With GGA-PBE, we obtain for SSb2Zn4 (space group P4/mmm) a V/N of 23.3 Å³/atom.
Calculations on LaLiO6Sn2 (space group P4/mmm) with GGA-PBE yield a V/N of 13.5 Å³/atom.
With non-SCC DFTB (tight binding), we obtain for O2Si (space group C2/c) (+0.8% uniaxial strain along [001]) a V/N of 14.0 Å³/atom. Measurements on unstrained O2Si (C2/c) find a volume of 17.22 Å³/atom (diffraction).
With revPBE, we obtain for ordered Mg0.5Zn0.5Se (space group P3m1) a V/N of 25.9 Å³/atom.
With GGA-PBEsol, we obtain for AgPtRu2 (space group P3m1) (+3% biaxial strain in the (0001) plane) a V/N of 15.1 Å³/atom.
With PET-OMat-S (machine-learned potential), we obtain for zinc-blende AlN (-0.75% uniaxial strain along [111]) a V/N of 10.6 Å³/atom. Measurements on unstrained AlN (P63mc) find a volume of 10.43 Å³/atom (diffraction).
Calculations on Cd5S3SeTe (space group Imm2) (at 6 GPa) with vdW-DF yield a V/N of 26.8 Å³/atom.
With rVV10, we obtain for alpha-MgCl2 (space group R-3m) a V/N of 22.4 Å³/atom. As measured, MgCl2 (R-3m) has a volume of 21.88 Å³/atom (diffraction).
Calculations on GaIn2Sb3 (space group Imm2) with MACE-MPA-0 (machine-learned potential) yield a V/N of 33.9 Å³/atom.
Calculations on ordered PbHf0.5Zr0.5O3 (space group R3m) (+2.4% biaxial strain in the (11-20) plane) with SevenNet-l3i5+D3(BJ) (machine-learned potential) yield a V/N of 15.1 Å³/atom.
Calculations on B2CaNi2O7 (space group R-3c) with PBE+U yield a V/N of 13.9 Å³/atom.
Calculations on WMo3S8 (space group P-6m2) with PBE+D3(BJ) yield a V/N of 17.3 Å³/atom.
Calculations on AuO6ScSn2 (space group Pmm2) with PET-MAD-S 1.6 (machine-learned potential) yield a V/N of 13.4 Å³/atom.
Calculations on Cl3NbO (space group P42/mnm) (at 1.5 GPa) with PET-OMAD-S+D3(BJ) (machine-learned potential) yield a V/N of 20.1 Å³/atom. Measurements on Cl3NbO (P42/mnm) at ambient pressure find a volume of 23.40 Å³/atom (diffraction).
Calculations on Co (space group Fm-3m) (-1.2% biaxial strain in the (001) plane) with GGA-PBEsol yield a V/N of 10.3 Å³/atom. As measured, unstrained Co (Fm-3m) has a volume of 11.13 Å³/atom (291 K, diffraction).
With GGA-PBEsol, we obtain for LiMg2 (space group P-62m) a V/N of 21.3 Å³/atom.
With RPBE, we obtain for NiTe2Zr6 (space group P-62m) a V/N of 21.8 Å³/atom.
With PET-OMat-S (machine-learned potential), we obtain for CuIn2LiSe4 (space group I-4) a V/N of 26.1 Å³/atom.
Calculations on zinc-blende TeZn with PET-OMat-S (machine-learned potential) yield a V/N of 29.5 Å³/atom. When it is measured, the volume is 28.22 Å³/atom (diffraction).
With DFT-LDA, we obtain for C2MoSi (space group P3m1) a V/N of 11.1 Å³/atom.
With GGA-PBEsol, we obtain for Co3Ni3Cu2 (space group Pmm2) a V/N of 10.6 Å³/atom.
Calculations on N4Nb2TaTi (space group P3m1) with r2SCAN meta-GGA yield a V/N of 10.6 Å³/atom.
Calculations on Be3HgO4 (space group I-42m) with MACE-MPA-0 (machine-learned potential) yield a V/N of 9.2 Å³/atom.
With PET-OMat-S+D3(BJ) (machine-learned potential), we obtain for As2SeTe2 (space group R-3m) a V/N of 25.7 Å³/atom.